First-principles data

Calculations on the (110) face of Mn2NiAu (No. 123) (8.3 Å film) with PBEsol yield a work function φ of 4.57 eV. With WC+SOC, we obtain for the (001) face of gold (Au) (No. 139) (8.6 Å film) (remark: doubtful) a near-Fermi-level density of states (DOS, window half-width ≈ 0.2 eV) of 0.342 states/eV per atom. With PBEsol, we obtain for the (010) face of SnSiO4 (No. 14) (4.6 Å film) an average nearest-neighbour interatomic distance of 1.764 Å, a z_max − z_min of the slab's atomic positions of 4.183 Å and a smallest interatomic separation of 1.692 Å. With PBE, we obtain for a sheet of V2Cl3Br3 a magnetization M of 0.50 μB per atom. Calculations on the (10-10) surface of Ge3Si (P63mc) (10.3 Å film, hydrogen-capped) with PBE yield a valence band maximum below the vacuum level of 4.43 eV. Calculations on the (001) face of Ni3Te2 (No. 11) (15.2 Å film) with WC yield a work function φ of 4.45 eV. With PET-MAD-S 1.6 (machine-learned potential), we obtain for the (111) face of NaTl-type LiZn (No. 227) (7.1 Å film) a surface energy γ of 0.68 J/m^2. Calculations on the (10-11) surface of SrAl2Si2 (P-3m1) (9.8 Å film) with PBE yield an average nearest-neighbour interatomic distance of 2.607 Å, a z_max − z_min of the slab's atomic positions of 9.213 Å and a smallest interatomic separation of 2.396 Å. With PBE+D3(BJ), we obtain for substitutional molybdenum on the antimony site (site 3 of 3) in BiSbTe2 (No. 156) (1 in 9) (remark: doubtful) a substitution energy E_sub of 2.52 eV. Calculations on CoNi4Al3Si2 (No. 38) with PBEsol yield a near-Fermi-level density of states (DOS, window half-width ≈ 0.4 eV) of 0.418 states/eV per atom, a spin polarization P close to the Fermi level of -4.05 %, a largest local magnetic moment (spin contribution) of 0.289 μB and an excess enthalpy over a mechanical mixture of Cmmm CoNi4Al5 and Cmmm CoNi4Si5 of -48.45 meV/atom. Calculations on the (100) surface of CdZn2Te3 (I-4m2) (11.0 Å film) with PBEsol yield a calculated band-gap energy of 1.49 eV. With r2SCAN, we obtain for neutral antisite silicon on the germanium sublattice in Ti2SiGe (No. 12) (under +2.4% of biaxial strain in the (001) plane (on the ordered crystal's own axes), 36-atom cell, from the pure elements) an energy of formation of -0.38 eV. With PBE, we obtain for the (010) face of Ge4SSeTe2 (No. 8) (6.0 Å film) an EA of 4.12 eV. With r2SCAN, we obtain for zinc metasilicate (ZnSiO3) (No. 44) a unit-cell parameter a of 2.743 Å, a unit-cell edge length b of 10.85 Å and a unit-cell edge length c of 5.851 Å. With PBE, we obtain for In2Al2P3As (Cm) a volume per atom of 24.2 Å3/atom. Calculations on the (010) face of InSc2N3 (No. 71) (9.1 Å film) with LDA yield a calculated minimum direct band gap of 1.293 eV. Calculations on the (110) face of SnSi2 (No. 139) (9.4 Å film) with vdW-DF-cx yield a surface energy γ of 0.80 J/m^2. Calculations on the (11-20) face of GaAlN2 (No. 156) (6.3 Å film) with PET-OMat-S+D3(BJ) (machine-learned potential) yield a surface energy γ of 2.36 J/m^2. Calculations on a neutral Ta vacancy in TaNb2N3 (P-6m2) (24-atom cell) with LDA yield an average outward relaxation of the first-neighbor shell around the defect of 0.086 Å and a displacement d_max of the most displaced host atom of 0.111 Å. Calculations on CoAuIn2 (Cmmm) with PBE yield a calculated band-gap energy of 0.00 eV. Calculations on In2Ga3As2N3 (No. 5) with PBE yield a calculated band-gap energy of 0.00 eV. Calculations on AlIn3Sb3As (No. 160) with revPBE+D3(BJ) (remark: doubtful: it includes the strain energy of another functional's geometry) yield a formation energy of -0.02 eV/atom. Calculations on the (11-20) face of CdHgSSe (No. 160) (6.3 Å film) with PBE+D3 yield an EA of 4.30 eV. With PBEsol, we obtain for the (11-20) face of Sn2CGe (No. 160) (5.9 Å film) a valence band maximum below the vacuum level of 4.39 eV. Calculations on a neutral germanium vacancy in GeSi7 (No. 146) (32-atom cell) with PBEsol yield an average outward relaxation of the first-neighbor shell around the defect of -0.464 Å and a displacement d_max of the most displaced host atom of 1.186 Å. Calculations on TlInF6 (No. 148) with PBE yield an εs of 7.4. Calculations on WMo3N4 (No. 164) with PBE yield a near-Fermi-level density of states (DOS, window half-width ≈ 0.4 eV) of 0.386 states/eV per atom. Calculations on TaNbRu2 (P4/mmm) with r2SCAN yield a unit-cell parameter a of 3.048 Å, a unit-cell edge length c of 6.839 Å, a density ρ of 12.44 g/cc, an average nearest-neighbour interatomic distance of 2.712 Å and a smallest interatomic separation of 2.670 Å. With LDA, we obtain for Mg substituting for Bi in CsBi2 (Fd-3m) (1 in 16) (remark: doubtful: it includes the strain energy of another functional's geometry) a substitution energy E_sub of 0.24 eV. Calculations on a substitutional germanium dopant (site 1 of 2) in dhcp aluminum (under +2% of biaxial strain in the (0001) plane, 1 in 36) with PBE yield a near-Fermi-level density of states (DOS, window half-width ≈ 0.4 eV) of 0.413 states/eV per atom. With PBE, we obtain for Pd3Ru2PtSi3 (No. 38) a calculated band-gap energy of 0.00 eV. Experimentally, Au2O3 (Fdd2) has a volume of 12.95 Å³/atom (diffraction). With MACE-MPA-0 (machine-learned potential), we obtain for gold(III) oxide (Au2O3) (No. 43) a volume per atom of 14.1 Å3/atom.